Computed values

aurous bromide, isolated sheet, +1.5% in-plane uniaxial strain perpendicular to the shortest lattice vector by HSEsol -> electron affinity 3.1 eV
WSeS, sheet by DFT-PBEsol (remark: doubtful) -> ionization energy 5.3 eV
NaLiNb2Se6 in R32 by DFT-PBE (remark: doubtful) -> density of states within about 0.2 eV of the Fermi level 0.210 states/eV per atom
CrNbCSi in R3m, -2% biaxial strain in the (0001) plane by DFT-PBEsol -> density of states within about 0.2 eV of the Fermi level 0.937 states/eV per atom, mean Fermi velocity 2.651 10⁵ m/s, energy relative to the unstrained cell 9.342 meV/atom, mean in-plane stress, positive in tension -6.154 GPa
cadmium(II) telluride by DFT (LDA) -> bulk modulus 47 GPa; vs lab value: bulk modulus = 42 GPa (zincblende, powder, high-pressure XRD)
SnSi2 in C2/m, +2% strain applied along the [001] axis by SCAN -> density of states within about 0.4 eV of the Fermi level 0.144 states/eV per atom
PbSiSe2Te, isolated sheet by DFT (LDA) (remark: doubtful: it includes the strain energy of another functional's geometry) -> energy of formation -0.1 eV/atom
In4Al2As3Sb3 in P3m1 by PET-OMat-S (machine-learned potential) -> volume 31 Å³/atom
corundum-type dititanium trioxide in R-3c by GFN1-xTB (tight binding) -> density of states within about 0.2 eV of the Fermi level 1.808 states/eV per atom
monoclinic GaAlO3 in C2/m by DFT-PBEsol -> shortest distance from Al to its first shell of neighbours 1.857 Å, longest distance from Al to its first shell of neighbours 2.006 Å
zinc-blende ZnS in F-43m, biaxially strained by +1% in the (001) plane, cell otherwise fixed by HSE06@PBE -> theoretical smallest direct gap 3.284 eV; vs lab value: unstrained ZnS (β, F-43m): band gap = 3.66 eV
LaHO2 in P2_1/m, (001) plane strained biaxially by -1.5% by DFT-r2SCAN -> mean electron mass 0.57 m_e